Computed values

formula	symmetry	case	theory	result	lab value
orthorhombic YBeVO₄	Pnma	-	r2SCAN	mass per unit volume 4.57 g/cm3; energy relative to competing phases 39 meV atom⁻¹; crystal binding energy relative to isolated atoms 6.58 eV atom⁻¹	-
orthorhombic Ni₂Be	Pnma	-	r2SCAN	G 82 GPa; Young modulus 218 GPa	-
MgTe8	C2	temperature: 300	derived from AMSET without the carriers' screening of phonons (r²SCAN's bands fitted to HSE06's, with spin-orbit coupling), and from the phonons' Boltzmann equation (r²SCAN+rVV10)	p-type zT_max at 600 K with κ_lat extrapolated from 300 K 1.61	-
monoclinic Rb₆PdGe₄Cl₂₄	C2/m	-	r²SCAN+rVV10	G 6 GPa; Young modulus 16 GPa	-
tetragonal MgAl₂SiAs₄	P4̄2m	-	HSE06	calculated lowest direct bandgap 1.37 eV	-
tetragonal Co₄Be₂GeSi	P4/mmm	-	r2SCAN	calculated VBM–CBM gap 0.0 eV	-
monoclinic Pb₃Cu₈ZnO₈	C2	-	r²SCAN+U	G 18 GPa; Young modulus 50 GPa	-
cubic CsRbCa₂H₆	Fm3̄m	-	r2SCAN	average volume per atom 19 Å^3/atom	-
tetragonal NH₄WO₃	P4̄m2	-	r2SCAN	ΔR between polarizations at 633 nm 2 points; average interband ε_2 from 800 to 2500 nm 0.5; ⟨σ_abs⟩/V over the 700–1350 nm band for a small sphere in H₂O 15.0 μm² per μm³; ⟨σ_abs⟩/V over the 400–700 nm band for a small sphere in H₂O 38.4 μm² per μm³	-
vacancy-ordered double perovskite Cs₂TeCl₆	Fm3̄m	-	r²SCAN+rVV10	E_form -1.6 eV atom⁻¹	-
orthorhombic HfPo₂Te₃	Cmcm	-	rev-vdW-DF2	net magnetization 0.0 μB/atom	-
orthorhombic NaLi₂PO₄	Pmn2₁	-	r2SCAN	G 38 GPa; Young modulus 97 GPa	-
hexagonal LuAlO₃	P6₃cm	temperature: 300	Boltzmann equation in PET-MAD, on a structure that the potential relaxed and DFT didn't	direction-averaged lattice thermal conductivity at room temperature from the phonon BTE with a machine-learning interatomic potential 13.88 W/(m·K); largest principal value of the lattice thermal conductivity tensor at room temperature (machine learning interatomic potential, phonon BTE) 15.60 W/(m·K); smallest eigenvalue of κ_lat (ML potential, phonon BTE, T = 300 K) 13.02 W/(m·K); ratio of κ_L along the most conductive direction to that along the least conductive at room temperature (Boltzmann transport, ML interatomic potential) 1.20; average lattice thermal conductivity without isotope scattering at room temperature from the Boltzmann transport equation with a machine-learned interatomic potential 14.02 W/(m·K); average fractional linewidth Γ/ω at room temperature from the phonon BTE with an ML potential 1.50 %	LuAlO3 (perovskite, Pnma): thermal conductivity 11 W/(m K) (single crystal, undoped, approximate literature average)
β-GaSe	-	-	HSE06+D3	average volume per atom 24 Å^3/atom	volume 24.24 Å³/atom (diffraction)
zinc-blende AlN	-	-	HSE06	calculated VBM–CBM gap 4.6 eV	band gap 5.34 eV (zinc blende, indirect)
trigonal BiPo₃Te₂	P3̄m1	-	r²SCAN, intrinsic part, bands filled at 300 K	r2SCAN SHC 655 ħ/e S/cm; unconventional spin Hall conductivity (r²SCAN, spin polarisation along the spin flow) 103 ħ/e S/cm	-